Calculated properties

## InN, point defect Cd_In, 5.56% Cd doping
r2SCAN meta-GGA results
lattice parameter a: 3.552 Å
cell parameter along the c axis: 5.743 Å
mean distance between the dopant and its 4 nearest neighbours: 2.252 Å
ΔV_atom/V_atom: 0.321 %

## CdI2-type FeBr2 [P-3m1], sheet, 2 layers
rev-vdW-DF2 results
work function Φ: 5.4 eV

## Sr2Pd4As2SbP [No. 99], point defect V_Sr^{×} (17-fold site), vs. pure elements, 30 atoms/cell
PET-MAD-S 1.6 (machine-learned potential) results
formation energy: 3.5 eV

## (001) La2CdSnO6 surface [No. 14], film 9.0 angstroms in thickness
DFT (PBEsol) results
electron affinity: 3.7 eV

## SiC [No. 5]
PET-OMat-S (machine-learned potential) results
volume per atom: 11 Å^3/atom
experiment: SiC (R3m): volume = 10.33 Å³/atom (diffraction)

## Co3Fe [No. 221]
DFT (PBE) results
DOS near EF (about ±0.4 eV): 1.133 states/eV per atom
spin polarization near the Fermi level: -40.62 %
maximum site-projected spin moment: 2.575 μ_B

## Ta2NbP3, (10-10) thin film, ~10 Å thick ({11-20} of the parent hexagonal lattice), outermost Ta replaced by Mo
r²SCAN+rVV10 results
work function Φ: 4.5 eV

## Lu2AlGaO6 [No. 146]
DFT (PBEsol) results
volume per atom: 11 Å^3/atom

## Sn2GeSi [No. 25]
DFT-LDA results
volume per atom: 27 Å^3/atom

## Mg2Zn2SiGeO8 [No. 8]
DFT-LDA results
calculated band gap: 2.8 eV

## Li4NH [I41/a], (001) surface, 4.9 Å film
PBE0@PBE results
calculated band gap: 2.7 eV

## (010) PtPdMg2 surface [No. 12], film 9.0 angstroms in thickness
r2SCAN meta-GGA results
DOS near EF (about ±0.2 eV): 0.408 states/eV per atom

## (11-20) LiMgH3 surface [No. 161], film 7.4 angstroms in thickness
r2SCAN meta-GGA results
remark: doubtful: it includes the strain energy of another functional's geometry
surface formation energy: 0.7 J m-2

## (010) Al6As4SbP surface [No. 8], film 6.1 angstroms in thickness
DFT (PBE) results
remark: doubtful: the gap is so narrow that the bands may be crossed or inverted
calculated band gap: 0.1 eV

## (110) WMoN surface [No. 10], film 9.9 angstroms in thickness
PET-OMat-S (machine-learned potential) results
surface formation energy: 2.2 J m-2

## rock-salt HfN [Fm-3m], neutral N vacancy, 32-atom cell
DFT (PBEsol) results
DOS near EF (about ±0.4 eV): 0.321 states/eV per atom